Computed values

At the r²SCAN+rVV10 level, IrNi₇Si₄ (P3̄m1, trigonal) shows a computed Eg of 0.00 eV.
At the GGA-PBE level, ordered Ga₁.₅Al₀.₅O₃ (Cm, monoclinic) (+1.2% strain applied along the [100] axis) shows a computed Eg of 2.70 eV. As measured, Ga1.5Al0.5O3 (alloy, monoclinic beta, C2/m) has a band gap of 5.15 eV (film, XPS energy loss onset).
At the GGA-PBEsol level, tetragonal LiBO₂ (-1.5% strain applied along the [001] axis) shows a computed Eg of 7.19 eV. Experiment gives unstrained LiBO2 (P21/c) an optical gap of 7.56 eV (vacuum-UV transmission cutoff).
At the HSE level, rock-salt ScN (Fm-3m) shows a computed Eg of 0.90 eV. When ScN (Fm-3m) is measured, the band gap is 0.9 eV.
According to AM05, TiOF (R3̄m, rhombohedral) ((0001) in-plane biaxial strain of +1%, no out-of-plane cell relaxation) has a computed Eg of 0.00 eV.
According to HSE06@PBE, SnZn3O4 (Cm) has a computed Eg of 1.54 eV.
At the GGA-PBE level, InGaAl2Sb4 (P-4m2) (+2% uniaxial strain along [110], other dimensions held) (remark: doubtful: the gap is so narrow that the bands may be crossed or inverted) shows a computed Eg of 0.13 eV.
According to r²SCAN, ordered Ge₀.₂₅Si₀.₇₅ (P4̄m2, tetragonal) has a computed Eg of 0.55 eV.
According to GGA-PBEsol, HfNbCN (P3m1, trigonal) (in the TaNbCN lattice) has a computed Eg of 0.00 eV.
At the GGA-PBE level, HfV₂C₂Si (P3m1, trigonal) ((0001) in-plane biaxial strain of -1.2%) shows a computed Eg of 0.00 eV.
According to HSE06@PBE, a sheet of SnZr2S6 has a computed Eg of 1.63 eV.
At the PBE0@PBE level, ordered Ge₀.₅Si₀.₅O₂ (F4̄3m, cubic) shows a computed Eg of 6.98 eV.
At the GGA-PBEsol level, VWTaC₃ (P3m1, trigonal) shows a computed Eg of 0.00 eV.
At the PBE+D3(BJ) level, WMo3S4Se4 (Pm) (-2% biaxial strain in the (001) plane) shows a computed Eg of 0.81 eV.
At the PBEsol0 level, ordered Zr₀.₅Ti₀.₅O₂ (Pmmn, orthorhombic) shows a computed Eg of 4.50 eV. Measurements on Zr0.5Ti0.5O2 (alloy, Pbcn) find a band gap of 3.65 eV (diffuse reflectance at room temperature).
At the GGA-PBE level, Cs₂LiSbI₆ (P4/mmm, tetragonal) shows a computed Eg of 0.00 eV.